Calculated properties

1. monoclinic Hg₃Ta₂F₁₂ [C2/m]: HSE calculated band gap 3.89 eV
2. rhombohedral AgLuS₂ [R3̄m]: HSE calculated band gap 3.07 eV
3. tetragonal CaCu₄P₂ [P4₂/mnm]: a learned potential, at 300 K with vibrations, on a structure that the potential relaxed and DFT didn't volume at 300 K with vibrations by a learned potential 14.53 Å³ per atom
4. tetragonal CaBeSiH [P4/nmm]: r²SCAN density 2.25 g/cm³, energy above competing phases 138 meV/atom, cohesive energy 3.52 eV/atom, states at Fermi level 0.25 per eV per atom
5. MoO2Cl2 [Cc]: r²SCAN electronic permittivity 3.98
6. trigonal NaAl₂Si₂ [P3̄m1]: r2SCAN+rVV10 density 2.09 g/cm³, energy above competing phases 113 meV/atom, cohesive energy 3.62 eV/atom, states at Fermi level 0.36 per eV per atom
7. chalcopyrite Ga₂AsP: HSE calculated least direct gap 2.06 eV [measured: GaP0.5As0.5 (alloy, F-43m): smallest direct gap 2.04 eV (polycrystal, 1e+17 carriers per cm³, 300 K, electroreflectance)]
8. YIn3Te4 [Pm-3m]: r2SCAN+rVV10 volume 30.7 Å³ per atom
9. Ti2CN [Fd-3m]: r²SCAN density 5.16 g/cm³, energy above competing phases 7 meV/atom, cohesive energy 6.94 eV/atom, states at Fermi level 0.32 per eV per atom
10. cubic Zn₄B₆O₁₃ [I4̄3m]: G0W0 with spin-orbit coupling calculated band gap 6.60 eV [measured: band gap 5.71 eV (UV cutoff edge in transmission)]
11. α-BeH₂: HSE calculated band gap 6.72 eV
12. WS3 [P21/m]: HSE calculated band gap 0.00 eV
13. AgCl [P63/mmc]: r2SCAN+rVV10 net moment 0.00 μB per atom
14. orthorhombic Cs₇S₄I₈ [C222]: r2SCAN+rVV10 volume 44.1 Å³ per atom
15. monoclinic PdRuAs₂S₂ [P2₁]: HSE calculated least direct gap 1.30 eV
16. Cu3Ga3Se4Br4 [I222]: r2SCAN+D4 mean electron mass 0.23 electron masses
17. orthorhombic CsI₂Br [Pnma]: a learned potential, harmonic, on a structure that the potential relaxed and DFT didn't lowest optical phonon at Γ (negative if imaginary) by a learned potential 28 cm⁻¹, highest phonon at Γ without the LO shift by a learned potential 169 cm⁻¹, lowest phonon among the waves that double the cell (negative if imaginary) by a learned potential 17 cm⁻¹, most imaginary phonon (negative, or 0 if there is none) by a learned potential 0 cm⁻¹, top of the phonon spectrum by a learned potential 184 cm⁻¹, mean phonon frequency by a learned potential 71 cm⁻¹
18. rhombohedral AuSb₃ [R3̄m]: anisotropic Eliashberg theory in PBEsol superconducting temperature by anisotropic Eliashberg theory 4.1 K [measured: Au0.25Sb0.75 (alloy, simple cubic, Pm-3m): superconducting temperature 6.7 K (metastable, splat-cooled)]
19. orthorhombic TlSnBrF₂ [Ima2]: r2SCAN+rVV10 energy of formation -1.74 eV per atom
20. hexagonal YRh₃Si₂ [P6/mmm]: r2SCAN+rVV10 states at Fermi level 0.237 per eV per atom
21. monoclinic Li₂SnGeS₄ [Cm]: r2SCAN+rVV10 energy of formation -0.89 eV per atom
22. monoclinic CsI₂O₅F [Cm]: DD-r2SCANH with spin-orbit coupling excess of the least direct gap over the band gap by DD-r2SCANH 0.04 eV
23. rhombohedral Mg₂Pd₂Sn [R3̄m]: r²SCAN share of sunlight that a flat surface absorbs 38 %, plasmonic quality −ε1/ε2 at 633 nm 0.10, reflectance at 633 nm 46 %, transmittance of daylight through a film 10 nm thick 41 %, contrast of the reflectance between polarisations at 633 nm 20 points, ratio of the second-greatest to the greatest of the three principal plasma energies 1
24. rhombohedral Ba₂ThTiO₆ [R3̄]: r²SCAN density 7.00 g/cm³, energy above competing phases 74 meV/atom, cohesive energy 6.66 eV/atom
25. ThIr2Ge2 [P4/nmm]: isotropic Eliashberg theory in PBEsol superconducting temperature by isotropic Eliashberg theory 2.9 K
26. Ba3MnN3 [P63/m]: r2SCAN+rVV10 energy of formation -0.89 eV per atom
27. trigonal Sr₅Au₄Te₃ [P3̄m1]: r2SCAN+rVV10, from the optical spectrum plasma energy of the free electrons 2.16 eV
28. NaSr3SbO6 [R-3c], element: Sb: r2SCAN, harmonic lowest optical phonon at Γ (negative if imaginary) by r2SCAN 104 cm⁻¹, highest phonon at Γ without the LO shift by r2SCAN 644 cm⁻¹, lowest phonon among the waves that double the cell (negative if imaginary) by r2SCAN 74 cm⁻¹, most imaginary phonon (negative, or 0 if there is none) by r2SCAN 0 cm⁻¹, top of the phonon spectrum by r2SCAN 648 cm⁻¹, mean phonon frequency by r2SCAN 294 cm⁻¹
29. tetragonal Na₂Pd [I4/mcm]: r²SCAN volume 23.3 Å³ per atom
30. monoclinic Cs₃Hg₆Sn₄F₂₃ [C2/m]: r²SCAN density 5.98 g/cm³, energy above competing phases 13 meV/atom, cohesive energy 3.44 eV/atom
31. orthorhombic Y₂Ni₂Sn [Immm]: phonons alone in PBEsol, at 300 K mean free path of electrons at 300 K 4.8 nm
32. tetragonal Ti₄Au₃Cd₅ [P4/mmm]: r2SCAN+rVV10 spin polarisation of the current, negative for the minority spin 0.0 %, root-mean-square Fermi velocity 5.80 10⁵ m/s, lowest plasma frequency of any direction 3.13 eV, resistivity times mean free path 19.7 10⁻¹⁶ Ω m², resistivity times mean free path, along the best axis 18.1 10⁻¹⁶ Ω m², resistivity times mean free path, along the worst axis 24.0 10⁻¹⁶ Ω m²